r²SCAN run on Hf3Zr2WN6 in P3m1 finished: calculated bandgap = 0.00 eV
TM run on CeMnCuGe2 in I-4m2 finished: net magnetization = 0.76 Bohr magnetons per atom
LDA run on fluorite-type Al2Au, +1% isotropic strain within the (111) plane finished: average volume per atom = 17.9 Å³/atom [experiment: unstrained Al2Au (Fm-3m): volume 18.00 Å³/atom (diffraction)]
r²SCAN run on Cs2SiH6 in Fm-3m, -1% uniaxial strain along [001] finished: effective mass of electrons = 0.44 m_0
r²SCAN run on Ac2SeTeCl2 in P-3m1 finished: directionally averaged hole effective mass (harmonic mean) = 0.404 m_0, polycrystalline shear modulus in the Voigt-Reuss-Hill approximation = 8.01 GPa, VRH Young's modulus = 22.87 GPa, elastic tensor component C11 = 81.14 GPa, elastic tensor component C12 = 78.66 GPa
r²SCAN run on AlFe2Mn in F-43m (remark: not the ground state) finished: ΔEf = -0.19 eV/atom
rVV10 run on C2H8IN in C2/m, at 1.5 GPa finished: average volume per atom = 10.1 Å³/atom
GGA-PBEsol run on Al4Ni2PtTi in R3m finished: density of states within about 0.2 eV of the Fermi energy = 0.653 states/eV per atom
GGA-PBEsol run on Hg2FeSeTe2 in C2/m finished: crystallographic density Dx = 9.065 g/cm3
MS0 run on GaInCdGeN4 in I-4 finished: average volume per atom = 13.2 Å³/atom
r²SCAN run on InAcOSe2 in P4/nmm, in the unit cell of AcInOS2 finished: effective mass of electrons = 0.98 m_0
MACE-MPA-0 (machine-learned potential) run on AgCu3Pt4As8 in P-3m1 (remark: without LO-TO splitting) finished: ω_max(Γ) = 226 cm^-1
GGA-PBEsol run on K2ZrF6 in P-62m (remark: without LO-TO splitting) finished: ω_max(Γ) = 483 cm^-1
TM run on CoTa2 in I4/mcm (remark: doubtful: the average over energy may be far from the value at the Fermi level itself, and can even change the other way) finished: density of states within about 0.2 eV of the Fermi energy = 0.868 states/eV per atom
r²SCAN run on TiZn2Ag4GeS8 in C2 (remark: doubtful) finished: effective mass of electrons = 2.72 m_0
GGA-PBEsol run on BiPbIn3 in P21/m (remark: doubtful) finished: density of states within about 0.2 eV of the Fermi energy = 0.433 states/eV per atom